Simulation summary

With LDA+U, we obtain for Ba3 Hf1 O9 Sn1 Ti1 (P3m1, no. 156) a mean electronic relative permittivity of 5.003, a long-wavelength refractive index (mean over directions) of 2.237 and a birefringence (extraordinary less ordinary index) of -0.008. Calculations on Li1 O6 Pb1 Sc1 Sn1 (R3, no. 146) with SevenNet-l3i5 (machine-learned potential) yield a volume of 12.5 Å³/atom. Calculations on SnGe3Si6 (Imm2) with r²SCAN+rVV10 yield a volume of 22.0 Å³/atom. Calculations on Ag1 Al2 Li1 Se4 (I-42m, no. 121) (+5.4% shear deformation between [110] and [001]) with HSE06 yield a calculated band gap of 2.54 eV. With LDA, we obtain for Al3 Ga1 N4 (Cm, no. 8) a calculated band gap of 3.57 eV. When Al0.75Ga0.25N (alloy, wurtzite, P63mc) is measured, the band gap is 5.25 eV (film, 300 K, deep-UV photoluminescence). Calculations on BaCaAu2Zn2 (P-3m1) with MS-B86bl yield a calculated band gap of 0.00 eV. With HISS+SOC, we obtain for La6 Lu1 O2 Sc1 (Fm-3m, no. 225) a volume of 27.7 Å³/atom. Calculations on Hf1 Ni1 Rh1 Zn1 (I-4m2, no. 119) with LDA yield an energy of formation of -0.62 eV/atom. Calculations on MgCd2ZnSe4 (P3m1) with OFR2 yield a calculated band gap of 1.07 eV. With SCAN+rVV10, we obtain for B1 C1 Ti2 (P-3m1, no. 164) (remark: doubtful: it includes the strain energy of another functional's geometry) an energy of formation of -0.72 eV/atom. With PBEsol, we obtain for Ni3Zn2Al (Cmmm) (remark: without LO-TO splitting) a top optical phonon of 331 cm-1. With MACE-MPA-0 (machine-learned potential), we obtain for Mg3Nb2O8 (C2/m) (-4.5% uniaxial strain along [001], other dimensions held) a lowest optical phonon at the zone centre (negative if imaginary) of 116.2 cm⁻¹. With rSCAN, we obtain for Pd3 S2 (R32, no. 155) (remark: doubtful: it includes the strain energy of another functional's geometry) an energy of formation of -0.28 eV/atom. Calculations on F6 N1 O2 Pt1 (Cmmm, no. 65) (at a pressure of 4.5 GPa) with LDA yield a net moment of 0.09 μB/atom. Calculations on diphosphorus trisulfide (Pnma, no. 62) with HSE12 yield a calculated band gap of 1.60 eV. With HSE06, we obtain for NiAs-type PtSn ((11-20) in-plane biaxial strain of +1.6%) a lowest optical phonon at the zone centre (negative if imaginary) of 75.30 cm⁻¹. Calculations on Co2 Mn1 Se4 Zn1 (P-42m, no. 111) with HSE06 (remark: doubtful) yield a calculated band gap of 1.38 eV. Calculations on As3 Ga7 P2 Sb2 (R3m, no. 160) (cell parameters taken from In7P2As3Sb2) with PBEsol (remark: without LO-TO splitting) yield a top optical phonon of 271 cm-1. Calculations on Tl2CaGeS4 (I-42m) with HSE06 yield a volume of 26.2 Å³/atom. With N12, we obtain for C1 Co3 Pd1 (Pm-3m, no. 221) a volume of 10.4 Å³/atom. Calculations on Ac1 Lu1 Na2 Se4 (P2/m, no. 10) with r2SCAN yield a lowest optical phonon at the zone centre (negative if imaginary) of 49.33 cm⁻¹, a mean electronic relative permittivity of 5.213 and a long-wavelength refractive index (mean over directions) of 2.283. With r2SCAN, we obtain for Ca4SeSF4 (C2/m) a lowest optical phonon at the zone centre (negative if imaginary) of 111.1 cm⁻¹, a mean electronic relative permittivity of 3.288 and a long-wavelength refractive index (mean over directions) of 1.813. With HSE06+D3(BJ), we obtain for 1T-VSe2 (P-3m1) (+4.5% shear strain between [1-100] and [11-20]) a calculated band gap of 0.00 eV. Calculations on Ir1 La1 Rh1 (Imma, no. 74) with MACE-MPA-0 (machine-learned potential) yield a bulk modulus of 154 GPa. Calculations on V2MoN3 (R32) with OFR2 yield a density of states within about 0.4 eV of the Fermi level of 0.407 states/eV per atom and an energy of mixing from MoN and VN in the P-6m2 structure of -36.76 meV/atom. With PBEsol+DMFT, we obtain for Ag1 Ba2 C1 Pd1 (P4/mmm, no. 123) a largest lasting moment of a d shell in the paramagnet of 0.008 μB, a largest instantaneous moment of a d shell of 0.789 μB and a mass enhancement of the quasiparticles of 1.005. Calculations on Ga1 Ir2 Zn1 (P4/mmm, no. 123) with PBEsol yield a phonon-limited resistivity at 300 K of 3.1 μΩ cm. With DD-PBE0, we obtain for β-gallium(III) nitride (uniaxial strain ε = -1.5% along [111]) a calculated smallest direct gap of 3.010 eV. Experiment gives unstrained GaN (zincblende, F-43m) a band gap of 3.3 eV (0 K). Calculations on copper zinc tin sulfide (I-4, no. 82) with r²SCAN+SOC yield a calculated band gap of 0.47 eV. Calculations on As1 Hf4 N2 S1 (P-6m2, no. 187) with PET-OMat-S (machine-learned potential) (remark: without LO-TO splitting) yield a top optical phonon of 499 cm-1. Calculations on MgMnSn (P4/nmm) with r2SCAN yield a calculated band gap of 0.00 eV. With PET-OMat-S (machine-learned potential), we obtain for Cl6 Ge1 Na2 Sn1 (R3, no. 146) a volume of 31.4 Å³/atom.